Task: estimate the sX-LDA result for a substitutional Pt impurity at the Si site in post-perovskite MgO3Si (x_Pt = 16.7%).
Answer: computed largest E_g near the Fermi energy 4.304 eV and computed HOMO-LUMO gap 4.304 eV
When undoped MgO3Si (enstatite, Pbca) is measured, the band gap is 8.8 eV (300 K, normal-incidence specular reflectance).

Q: What does HSE give for a neutral missing Se atom (site 6 of 7) in MgSe7Zn6 (space group R3m) (42-atom supercell)?
A: The computed largest E_g near the Fermi energy is 2.246 eV and the computed HOMO-LUMO gap is 2.246 eV.

Task: estimate the rMGGAC result for Ge2SeTe (space group R3m).
Answer: computed largest E_g near the Fermi energy 0.742 eV and computed HOMO-LUMO gap 0.742 eV

Task: estimate the HSE result for Al5Ga2N7 (space group C2/m).
Answer: computed largest E_g near the Fermi energy 4.417 eV and computed HOMO-LUMO gap 4.417 eV

Q: What does DD-RSH-CAM give for BaCaSb2Zn (space group Cmc21)?
A: The computed largest E_g near the Fermi energy is 0.671 eV and the computed HOMO-LUMO gap is 0.671 eV.

Q: What does RS-DDH give for MgTe (space group P42/mnm)?
A: The computed largest E_g near the Fermi energy is 3.735 eV and the computed HOMO-LUMO gap is 3.735 eV.
Measurements on MgTe (phase not stated) find a band gap of 3.6 eV.

Q: What does DSH give for a substitutional S impurity at the O site (4-fold site) in BiMg2O6V (space group Cmcm) (site fraction 1/24)?
A: The computed largest E_g near the Fermi energy is 5.274 eV and the computed HOMO-LUMO gap is 5.274 eV.

Task: estimate the DD-r²SCANH result for Cl2INa (space group R-3m).
Answer: computed largest E_g near the Fermi energy 3.710 eV and computed HOMO-LUMO gap 3.710 eV

Task: estimate the HSE result for O substituting for Si in C40 CrSi2 (space group P6222) (1 in 18).
Answer: computed largest E_g near the Fermi energy 0.500 eV and computed HOMO-LUMO gap 0.349 eV
In experiments on undoped CrSi2 (C40 hexagonal, P6222), the band gap is 0.35 eV (indirect).

Q: What does GW (G0W0@r²SCAN) give for a substitutional S impurity at the Cl site in BrCl2INb (space group Immm) (site fraction 1/12)?
A: The computed largest E_g near the Fermi energy is 1.690 eV and the computed HOMO-LUMO gap is 1.690 eV.

Q: What does r²SCAN give for a neutral missing Br atom in BiBrSr4Te2 (space group I4/mmm) (32-atom supercell)?
A: The computed largest E_g near the Fermi energy is 0.445 eV and the computed HOMO-LUMO gap is 0.445 eV.

Q: What does HSE give for CdCu2SeSnTe3 (space group Cm) (remark: doubtful)?
A: The computed largest E_g near the Fermi energy is 0.659 eV.

Task: estimate the HSE result for Ba2H6LiNa (space group P4/mmm).
Answer: computed largest E_g near the Fermi energy 3.135 eV and computed HOMO-LUMO gap 3.135 eV

Task: estimate the HSE result for S substituting for Te (site 2 of 2) in BaAg2Te2 (space group Pnma) (1 in 16).
Answer: computed largest E_g near the Fermi energy 1.377 eV and computed HOMO-LUMO gap 1.377 eV

Task: estimate the HSE result for SeTe5Zn6 (space group Pm).
Answer: computed largest E_g near the Fermi energy 1.905 eV and computed HOMO-LUMO gap 1.905 eV

Q: What does HSE give for Ba2Li2PSb (space group P-6m2)?
A: The computed largest E_g near the Fermi energy is 1.339 eV and the computed HOMO-LUMO gap is 1.339 eV.

Q: What does MN15 give for a neutral As-on-P antisite (site 4 of 5) in In3Al3P5As (space group Pmm2) (24-atom cell)?
A: The computed largest E_g near the Fermi energy is 3.027 eV and the computed HOMO-LUMO gap is 3.027 eV.

Task: estimate the M06-SX result for a substitutional Cl impurity at the O site (site 3 of 3) in C2LaLiO6 (space group C2/c) (site fraction 1/24).
Answer: computed largest E_g near the Fermi energy 3.438 eV, computed HOMO-LUMO gap 3.438 eV, net spin magnetisation per cell 1 μB and highest spin magnetic moment among all atomic sites 0.362 μB

Task: estimate the HSE result for Al4As8GaIn3 (space group Pm).
Answer: computed largest E_g near the Fermi energy 1.544 eV and computed HOMO-LUMO gap 1.544 eV

Q: What does rVV10 give for InO3Y (space group P63cm)?
A: The computed largest E_g near the Fermi energy is 2.067 eV and the computed HOMO-LUMO gap is 2.067 eV.
Experimentally, it has a band gap of 3.8 eV (powder, diffuse reflectance edge).

Q: What does GGA-PBEsol give for a substitutional Au impurity at the Pb site (site 1 of 2) in MgPb4S5 (space group C2/m) (site fraction 1/12)?
A: The computed largest E_g near the Fermi energy is 0.513 eV and the computed HOMO-LUMO gap is 0.000 eV.

Q: What does DD-RSH-CAM+SOC give for a substitutional Lu impurity at the Sc site (site 1 of 2) in In3N7Sc4 (space group R3) (x_Lu = 6.25%)?
A: The computed largest E_g near the Fermi energy is 3.300 eV and the computed HOMO-LUMO gap is 3.300 eV.

Q: What does HSE give for a neutral Cl vacancy (site 2 of 2) in RbYIn2Cl6 (space group R3) (30-atom cell)?
A: The computed largest E_g near the Fermi energy is 2.646 eV, the computed HOMO-LUMO gap is 1.171 eV, the net spin magnetisation per cell is 1 μB and the highest spin magnetic moment among all atomic sites is 0.207 μB.

Q: What does optB86b-vdW give for Ge3Si4 (space group I-4m2)?
A: The computed largest E_g near the Fermi energy is 0.449 eV and the computed HOMO-LUMO gap is 0.449 eV.

Task: estimate the r²SCANh result for chalcopyrite As2GeZn.
Answer: computed largest E_g near the Fermi energy 1.031 eV and computed HOMO-LUMO gap 1.031 eV
Experiment gives As2GeZn (I-42d) a band gap of 1.15 eV (chalcopyrite, 300 K).

Q: What does revM06 give for Se substituting for O in H4CdCN2OCl2 (space group P-1) (1 in 4)?
A: The computed largest E_g near the Fermi energy is 5.567 eV and the computed HOMO-LUMO gap is 5.567 eV.

Task: estimate the TM result for AuFrSe (space group Cmcm).
Answer: computed largest E_g near the Fermi energy 1.637 eV and computed HOMO-LUMO gap 1.637 eV

Task: estimate the HSE result for a substitutional Br impurity at the Cl site in ClCuH3N (space group I213) (site fraction 1/8).
Answer: computed largest E_g near the Fermi energy 3.568 eV and computed HOMO-LUMO gap 3.568 eV

Q: What does SCAN give for Al6P5As (space group C222)?
A: The computed largest E_g near the Fermi energy is 1.794 eV and the computed HOMO-LUMO gap is 1.794 eV.

Task: estimate the r²SCAN result for a substitutional Ag impurity at the Fe site in ClFeLiMoO4 (space group P21/m) (site fraction 1/4).
Answer: computed largest E_g near the Fermi energy 0.680 eV and computed HOMO-LUMO gap 0.000 eV

Q: What does r²SCAN give for a substitutional C impurity at the As site in As2Sr3 (space group P-3m1) (site fraction 1/12) (remark: doubtful)?
A: The computed largest E_g near the Fermi energy is 0.898 eV.

Q: What does HSE12 give for rutile SnO2 (space group P42/mnm)?
A: The computed largest E_g near the Fermi energy is 3.384 eV and the computed HOMO-LUMO gap is 3.384 eV.
In experiments on SnO2 (P42/mnm), the band gap is 3.8 eV (rutile, powder, UV-vis-NIR diffuse reflectance).